formula  space group  system  theory  remark  result  experimental value
chalcopyrite copper gallium selenide  -  -  DFT (PBEsol)  -  V/N 21.5 Å3/atom  volume 21.76 Å³/atom (293 K, diffraction)
Zr5CuSn3  P63/mcm  neutral Sn vacancy, 36-atom cell, from the pure elements  DFT (LDA)  doubtful: it includes the strain energy of another functional's geometry  formation enthalpy 4.49 eV  -
AuCd-type IrMo  -  (110) surface, thickness t = 5.9 Å  PET-OMat-S (machine-learned potential)  -  surface energy σ 2.97 J/m2  -
trigonal Al2GaPAs2  P3m1, No. 156  (11-20) surface, thickness t = 7.9 Å  PBE0@PBE  -  VBM depth below vacuum 6.11 eV  -
theta-Al2Cu  I4/mcm  Pt substituting for Cu, 1 in 8  DFT (PBE)  doubtful: it includes the strain energy of another functional's geometry  substitution energy -1.69 eV  -
triclinic SnZrTiSiO8  P-1, No. 2  -  DFT (PBE)  doubtful  electron band mass 2.01 m0  -
TaW3S4Se4  P3m1  neutral Ta-on-W antisite (next to 6 Se), 36-atom cell  PBE+D3(BJ)  -  average displacement of first-nearest-neighbor atoms away from the defect site 0.029 angstrom; maximum host-atom displacement Δr_max 0.032 angstrom  -
monoclinic Ti4GeSi7  C2, No. 5  gallium at the silicon position (site 1 of 5), 4.76% Ga doping  DFT (PBE)  -  unit-cell parameter a 4.853 angstrom; cell length b 8.328 angstrom; c-axis length 8.620 angstrom; average distance from the impurity site to the 10 nearest atoms 2.725 angstrom; change in average atomic volume 0.804 %  -
chalcopyrite AGS  -  neutral silver vacancy, 32-atom supercell  RPBE  doubtful  total spin magnetic moment of the cell 0.012 μB; maximum atom-resolved spin moment 0.001 μB  -
skippenite (Bi2Se2Te)  R-3m, No. 166  -  MACE-MPA-0+D3(BJ) (machine-learned potential)  -  V/N 30.2 Å3/atom  volume 29.43 Å³/atom (diffraction)
orthorhombic SiCO4  C222_1, No. 20  -  DFT (r2SCAN)  -  electron band mass 0.54 m0  -
tetragonal Si3Ge  P-4m2, No. 115  -  PET-OMat-S (machine-learned potential)  -  V/N 21.1 Å3/atom  -
Nb2WCN2  P3m1  (11-20) surface, 8.8 Å film  DFT (r2SCAN)  -  workfunction 4.30 eV  -
rhombohedral Pb2SSe  R-3m, No. 166  -  DFT (LDA)  doubtful: it includes the strain energy of another functional's geometry  ΔH_f -0.59 eV per atom  -
trigonal Al5BN4P2  P3m1, No. 156  -  DFT (LDA)  -  unit-cell parameter a 3.175 angstrom; c-axis length 16.19 angstrom  -
Pb2RuTaO6  P4/mmm  -  PET-OMat-S (machine-learned potential)  -  V/N 13.2 Å3/atom  -